DFT results

Crystal; Space group; System; Method; Remark; Result; experimental value
Ba2PbSnO6; P4/mmm, no. 123; -; SevenNet-0 (machine-learned potential); -; "G_Hill 68.94 GPa; Hill-averaged Young's modulus 172.4 GPa"; -
Sc2Nb2CN3; R-3m, no. 166; -; PET-MAD-S 1.6 (machine-learned potential); -; "G_Hill 135.0 GPa; Hill-averaged Young's modulus 337.1 GPa; single-crystal elastic constant C11 399.2 GPa; single-crystal elastic constant C12 150.4 GPa; single-crystal elastic constant C13 126.0 GPa; single-crystal elastic constant C33 408.4 GPa"; -
ScInO3; R3c, no. 161; in the unit cell of InGaO3; PBEsol; -; "lowest optical-branch frequency at the BZ center (negative for an imaginary mode) 151.5 cm^-1; average high-frequency dielectric constant 4.664; static refractive index n(0) averaged over directions 2.160; optical anisotropy Δn (n_e − n_o) -0.083"; -
LiLaSn2O6; I-42m, no. 121; -; r²SCAN; -; calculated direct gap E_g,dir 2.949 eV; -
rutile GeO2; P42/mnm, no. 136; under 2.5 GPa; PBEsol; -; "lattice constant a 4.406 angstrom; lattice parameter c 2.882 angstrom; ρ 6.211 g/cm³; mean nearest-neighbour distance 1.881 angstrom; shortest center-to-vertex distance in the O coordination polyhedron 1.881 angstrom; longest O–X distance (X = first-shell neighbor) 1.906 angstrom"; "GeO2 (rutile, P42/mnm) at ambient pressure: a = 4.39, c = 2.86 Å; GeO2 (tetragonal, P42/mnm) at ambient pressure: density 6.24 g/cm³"
RuAl2; I4/mmm; at 10 GPa; PBEsol; -; ΔV/V -4.886 %; -
Fe2CoNi; P-6m2, no. 187; +2% biaxial strain in (11-20), no Poisson relaxation; MEAM (force field); -; "E_strain 11.86 meV/atom; mean in-plane stress σ_∥ (positive = tensile) 7.896 GPa"; -
LiIn5Te8; C2, no. 5; -; PET-OMat-S+D3(BJ) (machine-learned potential); -; heat of formation -0.36 eV per atom; -
SnGeS2Se2; Pm; +2.4% uniaxial strain along [001], other dimensions held; LDA; -; "E_strain 5.125 meV/atom; longitudinal stress in uniaxial tension (+) or compression (−) 3.088 GPa"; -
Rh6PtNi; P-6m2, no. 187; -; PBEsol; -; volume per atom 13.5 Å3/atom; -
ordered In0.25Ga0.25Sc0.5N; R3m, no. 160; -; PBE; -; volume per atom 14.3 Å3/atom; -
Pb2ZrTiO6; P4/mmm; -; PBEsol; -; "ρ 8.231 g/cm³; mean nearest-neighbour distance 2.148 angstrom; lattice constant a 5.682 angstrom; lattice parameter c 4.059 angstrom; ⟨d⟩ from the Pb site to its 12 NNs 2.851 angstrom"; -
Pb2GaNbO6; P4/mmm; -; PBEsol; -; volume per atom 12.5 Å3/atom; -
zinc-blende AlAs; -; -; GW (G0W0 from PBE); -; calculated direct gap E_g,dir 2.970 eV; smallest direct gap 2.9 eV (300 K)
Hf4C3N; R-3m, no. 166; -; PBEsol; -; "lattice constant a 3.242 angstrom; lattice parameter c 31.68 angstrom; ρ 13.20 g/cm³; mean nearest-neighbour distance 2.268 angstrom; shortest center-to-vertex distance in the C coordination polyhedron 2.245 angstrom; longest C–X distance (X = first-shell neighbor) 2.327 angstrom"; -
Mn3Fe2RuAs3; Amm2; -; PBE; -; volume per atom 13.7 Å3/atom; -
ordered GaP0.5As0.5; C2, no. 5; -; PBE+rVV10L; -; calculated bandgap energy 0.80 eV; GaP0.5As0.5 (alloy, F-43m): band gap 2.0 eV (300 K)
Ga4NP2As; R3m; -; PBE; -; DOS within ~0.2 eV of E_F 0.067 states/eV per atom; -
L12 Fe3Ga; Pm-3m; -; WC; -; lowest optical-branch frequency at the BZ center (negative for an imaginary mode) 187.8 cm^-1; -
Bh CoPt; -; -; PBEsol; without LO-TO splitting; top zone-centre optical mode 259 cm^-1; -
ordered PbZr0.5Hf0.5O3; I4mm, no. 107; -; SCAN; doubtful: it includes the strain energy of another functional's geometry; heat of formation -2.81 eV per atom; -
GaB3N2As2; Imm2, no. 44; -; LDA; -; heat of formation 0.07 eV per atom; -
Al4Zr3C6; R-3m, no. 166; -; r²SCAN; -; heat of formation -0.64 eV per atom; -
gamma-TiAl; -; uniaxial [100] strain of +1%; EAM (force field); -; volume per atom 16.8 Å3/atom; -